| Crystal | Symmetry | System | measured | Theory | Remark | Computed VBM–CBM gap [eV] |
|---|---|---|---|---|---|---|
| Sb4Se3Te3 | C2/m | sheet, 2 layers | bulk Sb2Se1.5Te1.5 (alloy): optical gap 0.09 eV (optical properties) | DFT-HSE06 | - | 0.57 |
| SnGeSi2O8 | #5 | - | - | PBE0 | - | 6.03 |
| beryllium fluoride (BeF2) | #180 | (10-11) facet, 6.6 Å film | - | DFT-PBE | - | 6.54 |
| zinc selenide (ZnSe) | - | - | band gap 2.7 eV (zincblende, 298 K) | PBE+D3 | - | 1.38 |
| ilmenite-type LiAsO3 | R-3 | - | - | DFT (LDA) | - | 3.68 |
| SnSSe | #164 | nanosheet, 3 layers | SnSSe (alloy, P-3m1): band gap 1.59 eV (nanostructure, diffuse reflectance) | DFT (LDA) | - | 0.83 |
| AlCu | - | (11-20) film, about 8 Å thick | - | vdW-DF-cx | - | 0.00 |
| CoCuAl2 | Pmn21 | (010) surface, 9.4 Å film | - | DFT-PBEsol | - | 0.00 |
| 1T-tin diselenide | #164 | nanosheet, 2 layers | bulk SnSe2 (1T layered hexagonal (trigonal), P-3m1): band gap 1.21 eV (77.6 K, scanning tunneling spectroscopy) | HSEsol | - | 1.24 |
| indium nitride (InN) | - | (110) surface slab, about 11 Å thick | - | MS2 | - | 0.48 |
| rhombohedral Al4C3 | R-3m | (11-20) surface, 8.4 Å film | bulk Al4C3 (R-3m): band gap 2.3 eV (single crystal, optical absorption) | DFT-HSE06 | - | 1.66 |
| Ba4F4BrClI2 | #107 | - | - | DFT-PBEsol | - | 4.26 |
| In2SeS | Cm | sheet, 2 layers | - | PBE0@PBE | - | 2.46 |
| AlIn3GaP5 | #6 | - | - | HSE03 | - | 1.40 |
| In5Ga2AlP8 | #6 | - | - | HSE06@PBE | - | 1.67 |
| rutile TiO2 | P42/mnm | (100) surface, 6.9 Å film | bulk TiO2 (rutile, P42/mnm): band gap 3.02 eV (indirect) | HSEsol | - | 3.71 |
| Ge3SSeTe | Cm | (010) surface, 5.9 Å film | - | HSE06@PBE | - | 0.91 |
| scheelite lutetium orthovanadate | - | - | LuVO4 (I41/amd): band gap 3.79 eV (normal-incidence reflectance maximum) | DFT-PBE | - | 2.54 |
| BaNi2As2 | #12 | (001) facet, 3.9 Å film | bulk BaNi2As2 (C2/m): band gap 0 eV (a metal, no gap) | DFT-PBE | - | 0.00 |
| Al6As3Sb2P | #8 | - | - | B3LYP | - | 2.36 |
| FeCo2Pd3 | #8 | - | - | DFT-PBEsol | - | 0.00 |
| Pd3PtGe2Si2 | Cm | - | - | DFT-PBEsol | - | 0.00 |
| Y2Pt2BiSb | #160 | - | - | rVV10 | - | 0.00 |
| BiAsSb6Se12 | Pm | - | - | DFT-HSE06 | doubtful: the step to a band edge, which was taken from another method's bands, may not hold here | 0.16 |
| GaInSb2 | #156 | (11-20) facet, 6.6 Å film | bulk Ga0.5In0.5Sb (alloy, F-43m): band gap 0.34 eV | DFT (LDA) | - | 0.43 |
| NiZnSb | #216 | - | - | DFT-PBEsol | - | 0.00 |
| indium monotelluride (InTe) | - | nanosheet | - | DFT-HSE06 | - | 2.04 |
| RbAuI3 | C2/m | (100) surface, 11.7 Å film | bulk RbAuI3 (distorted double perovskite, monoclinic, C2/m): band gap 1.11 eV (powder absorption spectroscopy) | rVV10 | - | 0.74 |
| Al2PAs | Pmn21 | (100) surface, 5.9 Å film | - | rSCAN | - | 0.52 |
| HfZrCN | #160 | (11-20) facet, 8.2 Å film | - | DFT-PBE | - | 0.00 |
| aluminum arsenide (AlAs) | - | (110) facet, 10.1 Å film | bulk AlAs (cubic, F-43m): band gap 2.16 eV (indirect) | HSE06@PBE | - | 1.50 |
| WSeTe | #164 | - | - | DFT-r2SCAN | - | 0.16 |